{"formula": "Sb2ZnZr6", "sg": "No. 189", "xc": "r2SCAN", "energy of formation [eV per atom]": -0.63}
{"formula": "SrMg2H6", "sg": "P-31m", "xc": "PET-OMat-S+D3(BJ) (machine-learned potential)", "energy of formation [eV per atom]": -0.36}
{"formula": "NiIn3", "sg": "P42/mnm", "xc": "PET-OMat-S (machine-learned potential)", "energy of formation [eV per atom]": -0.06}
{"formula": "ordered EuZn2Si1.5Ge0.5", "sg": "No. 38", "xc": "PBEsol", "energy of formation [eV per atom]": -0.44}
{"formula": "Ba3P4Zn2", "sg": "No. 12", "xc": "PBEsol", "energy of formation [eV per atom]": -0.87}
{"formula": "Ti4MoWSe2Te10", "sg": "Cm", "xc": "SevenNet-l3i5 (machine-learned potential)", "remark": "doubtful: it includes the strain energy of another functional's geometry", "energy of formation [eV per atom]": -0.56}
{"formula": "ordered PtS0.75Se0.75Te0.5", "sg": "No. 8", "case": "sheet, 1 layer", "xc": "LDA", "remark": "doubtful: it includes the strain energy of another functional's geometry", "energy of formation [eV per atom]": -0.36}
{"formula": "ordered Cu2Si0.5Ge0.5S3", "sg": "No. 1", "xc": "PBEsol", "energy of formation [eV per atom]": -0.43}
{"formula": "ordered Sn0.25Si1.75C", "sg": "No. 8", "xc": "r2SCAN", "remark": "doubtful: it includes the strain energy of another functional's geometry", "energy of formation [eV per atom]": 0.37}
{"formula": "ordered Cd0.2Hg0.6Zn0.2Te", "sg": "No. 160", "xc": "LDA", "remark": "doubtful: it includes the strain energy of another functional's geometry", "energy of formation [eV per atom]": -0.22}
{"formula": "ordered Sn0.5Si2.5C", "sg": "No. 25", "xc": "r2SCAN", "energy of formation [eV per atom]": 0.56}
{"formula": "Al9NiPt5", "sg": "No. 146", "xc": "MACE-MPA-0 (machine-learned potential)", "energy of formation [eV per atom]": -0.92}
{"formula": "GdNiO3", "sg": "R-3c", "xc": "r2SCAN", "energy of formation [eV per atom]": -2.44}
{"formula": "In2Rh2Zn", "sg": "No. 127", "xc": "r²SCAN+SOC", "remark": "doubtful: it includes the strain energy of another functional's geometry", "energy of formation [eV per atom]": -0.44}
{"formula": "AlLaO8Ta2", "sg": "No. 3", "xc": "r2SCAN", "energy of formation [eV per atom]": -3.26}
{"formula": "Br4Cl2Rb2Te", "sg": "No. 87", "xc": "SCAN+rVV10", "remark": "doubtful: it includes the strain energy of another functional's geometry", "energy of formation [eV per atom]": -1.44}
{"formula": "ErLiS2", "sg": "No. 166", "xc": "SevenNet-l3i5 (machine-learned potential)", "energy of formation [eV per atom]": -1.87}
{"formula": "ordered Hf0.5Zr0.5PdGe", "sg": "No. 31", "xc": "GAM", "energy of formation [eV per atom]": -0.78}
{"formula": "Cl6Li2MnPb", "sg": "No. 148", "xc": "r2SCAN", "energy of formation [eV per atom]": -1.71}
{"formula": "PdTa2", "sg": "No. 69", "xc": "PBEsol", "energy of formation [eV per atom]": -0.25}
{"formula": "rutile hafnium oxide", "xc": "r2SCAN", "energy of formation [eV per atom]": -3.89, "experimental value": "HfO2 (P21/c): formation enthalpy -1117 kJ/mol (298 K)"}
{"formula": "HLi2PS4", "sg": "No. 1", "xc": "PBEsol", "energy of formation [eV per atom]": -0.68}
{"formula": "GePt2Sr", "sg": "No. 194", "xc": "r2SCAN", "energy of formation [eV per atom]": -0.77}
{"formula": "CoGaNbRh", "sg": "No. 216", "xc": "r2SCAN", "remark": "doubtful: it includes the strain energy of another functional's geometry", "energy of formation [eV per atom]": -0.50}
{"formula": "Ti2V6C4As3P", "sg": "Cm", "xc": "HSE06", "remark": "doubtful: it includes the strain energy of another functional's geometry", "energy of formation [eV per atom]": -0.82}
{"formula": "Al3Pd4Ti", "sg": "No. 166", "xc": "MACE-MPA-0 (machine-learned potential)", "energy of formation [eV per atom]": -0.80}
{"formula": "Ag2CdGeS4", "sg": "No. 33", "xc": "SOGGA", "remark": "doubtful: it includes the strain energy of another functional's geometry", "energy of formation [eV per atom]": -0.32}
{"formula": "CuFeSb", "sg": "No. 129", "xc": "PET-OMat-S (machine-learned potential)", "energy of formation [eV per atom]": 0.04}
{"formula": "IrNiCu5", "sg": "Cm", "xc": "r2SCAN", "energy of formation [eV per atom]": 0.08}
{"formula": "Cd4Hg3S6Se", "sg": "No. 8", "xc": "r2SCAN", "energy of formation [eV per atom]": -0.56}
{"formula": "FrCuF3", "sg": "I4/mcm", "xc": "r2SCAN", "energy of formation [eV per atom]": -2.25}
{"formula": "Al8MoNiTaTi", "sg": "No. 156", "xc": "HSE06", "remark": "doubtful: it includes the strain energy of another functional's geometry", "energy of formation [eV per atom]": -0.32}